MnCd3S4 (#156) by r²SCAN => cell volume per atom 24.4 Å3/atom
NbBF8 (#42) by r²SCAN => cell volume per atom 14.5 Å3/atom
NbS4 (C2/m) by HSEsol => cell volume per atom 27.1 Å3/atom
ScBr3 (#194) by r2SCAN+D4 => cell volume per atom 35.9 Å3/atom
RhTiAs (#216) by r²SCAN => cell volume per atom 16.7 Å3/atom; vs experimental value: RhTiAs (Pnma): volume 14.88 Å³/atom (diffraction)
TaRbF6 (#63) by r²SCAN => cell volume per atom 29.7 Å3/atom
ReNdB2O8 (#2) by r2SCAN+rVV10 => cell volume per atom 13.6 Å3/atom
KV2OF5 (Imma) by r2SCAN+rVV10 => cell volume per atom 14.7 Å3/atom
Ba(OH)2·H2O (Pmn21) by r2SCAN+rVV10 => cell volume per atom 9.9 Å3/atom
Cs3FeO3 (P-62m) by r²SCAN => cell volume per atom 24.8 Å3/atom
BeSc2S4 (Pnma) by r²SCAN => cell volume per atom 19.5 Å3/atom
NO2I (#59) by r2SCAN+D4 => cell volume per atom 22.1 Å3/atom
Os2NbAl (Fm-3m) by r²SCAN => cell volume per atom 14.8 Å3/atom
α-FeNaO2 (#166) by r2SCANh => cell volume per atom 10.5 Å3/atom; vs experimental value: FeNaO2 (Pna21): volume 13.60 Å³/atom (diffraction)
SnTl2Te2 (#166) by r2SCAN+rVV10 => cell volume per atom 33.4 Å3/atom
CrTl3Br4Cl (#15) by r2SCAN+U+rVV10 => cell volume per atom 29.9 Å3/atom